Calculated properties

Crystal; Space group; System; Method; Remark; Result; experimental value
RbCdZrF7; Cmcm; -; DD-RSH-CAM; -; "calculated largest eigenvalue gap in the neighborhood of the Fermi level 11.66 eV; calculated gap between the highest occupied and lowest unoccupied levels 11.66 eV"; -
InSiTe3; -; Ga dopant on a Si site in a sheet, sublattice concentration 1/6; SCAN+rVV10; -; "calculated largest eigenvalue gap in the neighborhood of the Fermi level 0.989 eV; calculated gap between the highest occupied and lowest unoccupied levels 0.000 eV"; -
wolframite-type GaTaO4; P2/c; Ir substituting for Ga, 25% Ir; optB88-vdW; -; "calculated largest eigenvalue gap in the neighborhood of the Fermi level 1.506 eV; calculated gap between the highest occupied and lowest unoccupied levels 1.506 eV"; undoped GaTaO4 (P2/c): band gap 4.61 eV (powder, diffuse reflectance)
InGa5P4As2; C222; neutral P on the Ga site (site 2 of 3), supercell of 24 atoms; r²SCAN+D3(BJ); -; "calculated largest eigenvalue gap in the neighborhood of the Fermi level 0.319 eV; calculated gap between the highest occupied and lowest unoccupied levels 0.000 eV"; -
CsReF6; R-3; Cl dopant on a F site, sublattice concentration 1/18; PBEsol; -; "calculated largest eigenvalue gap in the neighborhood of the Fermi level 2.327 eV; calculated gap between the highest occupied and lowest unoccupied levels 0.000 eV"; -
Sr3YRhO6; R-3c; Mn dopant on a Rh site, sublattice concentration 1/4; LDA+U; -; "calculated largest eigenvalue gap in the neighborhood of the Fermi level 1.464 eV; calculated gap between the highest occupied and lowest unoccupied levels 1.464 eV"; -
chalcopyrite CdGeP2; I-42d; Zn substituting for Ge, 1 in 8; r2SCAN; -; "calculated largest eigenvalue gap in the neighborhood of the Fermi level 1.238 eV; calculated gap between the highest occupied and lowest unoccupied levels 0.000 eV"; undoped CdGeP2 (I-42d): band gap 1.8 eV (0 K)
Cs2SrMgBi2; P-4m2; neutral Sr on the Cs site, supercell of 24 atoms; HSE06; doubtful; "calculated largest eigenvalue gap in the neighborhood of the Fermi level 0.731 eV; total spin moment per cell 0.000 Bohr magnetons; largest atomic spin magnetic moment 0.000 Bohr magnetons"; -
magnesium selenate; I-4; S dopant on an O site, sublattice concentration 1/16; HISS; -; "calculated largest eigenvalue gap in the neighborhood of the Fermi level 5.585 eV; calculated gap between the highest occupied and lowest unoccupied levels 5.585 eV"; -
Li9NS3; Pm-3m; Cd dopant on a Li site (8-fold site), sublattice concentration 1/36; r²SCAN+rVV10; -; "calculated largest eigenvalue gap in the neighborhood of the Fermi level 2.010 eV; calculated gap between the highest occupied and lowest unoccupied levels 0.670 eV"; -
Li2BaGeO4; I-42m; -; LMBJ; -; "calculated largest eigenvalue gap in the neighborhood of the Fermi level 6.420 eV; calculated gap between the highest occupied and lowest unoccupied levels 6.420 eV"; -
InAl3P3As; P1; Sn substituting for Al (site 2 of 3), 1 in 12; LDA; -; "calculated largest eigenvalue gap in the neighborhood of the Fermi level 1.408 eV; calculated gap between the highest occupied and lowest unoccupied levels 0.000 eV"; -
Pb4O7Br; Imm2; short dopant–dopant distance; LDA; -; "calculated largest eigenvalue gap in the neighborhood of the Fermi level 0.285 eV; calculated gap between the highest occupied and lowest unoccupied levels 0.285 eV"; -
Au2ZnAt4; P-42m; -; HSE06; -; "calculated largest eigenvalue gap in the neighborhood of the Fermi level 1.101 eV; calculated gap between the highest occupied and lowest unoccupied levels 1.101 eV"; -
In5Ga2P5As2; Imm2; Sb substituting for As (next to 4 In), 1 in 4; GW (G₀W₀@r²SCAN); -; "calculated largest eigenvalue gap in the neighborhood of the Fermi level 0.902 eV; calculated gap between the highest occupied and lowest unoccupied levels 0.902 eV"; -
β-bismuth niobate; -; Be dopant on a Bi site (6-fold site), sublattice concentration 1/4; HSE06; doubtful: a hybrid seldom loses a moment, so this one has probably kept a false state from its start; "calculated largest eigenvalue gap in the neighborhood of the Fermi level 3.006 eV; calculated gap between the highest occupied and lowest unoccupied levels 0.000 eV; total spin moment per cell 0.000 Bohr magnetons; largest atomic spin magnetic moment 0.000 Bohr magnetons"; BiNbO4 (P-1): optical gap 3.36 eV (at an unstated temperature, by diffuse reflectance, on a polycrystal)
ordered In0.375Al0.625N; Cm; -; optB88-vdW; -; "calculated largest eigenvalue gap in the neighborhood of the Fermi level 1.768 eV; calculated gap between the highest occupied and lowest unoccupied levels 1.768 eV"; -
Ag2Mo2O7; P-1; Mg substituting for Ag (5-fold site), 1 in 8; r2SCAN; -; "calculated largest eigenvalue gap in the neighborhood of the Fermi level 1.457 eV; calculated gap between the highest occupied and lowest unoccupied levels 0.000 eV"; undoped Ag2Mo2O7 (P-1): band gap 2.63 eV (diffuse reflectance)
RbNaIrF6; P312; -; PBE0; doubtful; calculated largest eigenvalue gap in the neighborhood of the Fermi level 2.949 eV; -
In2Ga2S3Te; P3m1; neutral Te-on-S antisite (site 3 of 3), 32-atom cell; r²SCAN+D3(BJ); -; "calculated largest eigenvalue gap in the neighborhood of the Fermi level 0.893 eV; calculated gap between the highest occupied and lowest unoccupied levels 0.893 eV"; -
ZrTeSe4; C2/m; -; r²SCAN+rVV10; -; "calculated largest eigenvalue gap in the neighborhood of the Fermi level 0.708 eV; calculated gap between the highest occupied and lowest unoccupied levels 0.708 eV"; -
sodium bifluoride; Pnnm; neutral vacant Na site, supercell of 32 atoms; TASK; -; "calculated largest eigenvalue gap in the neighborhood of the Fermi level 11.54 eV; calculated gap between the highest occupied and lowest unoccupied levels 0.000 eV"; -
YCuSe2; P2_1/c; In dopant on an Y site, sublattice concentration 1/8; HSE06; -; "calculated largest eigenvalue gap in the neighborhood of the Fermi level 1.256 eV; calculated gap between the highest occupied and lowest unoccupied levels 1.256 eV"; -
tavorite LiPVO4F; -; -; HSE06; -; "calculated largest eigenvalue gap in the neighborhood of the Fermi level 3.095 eV; calculated gap between the highest occupied and lowest unoccupied levels 3.095 eV"; -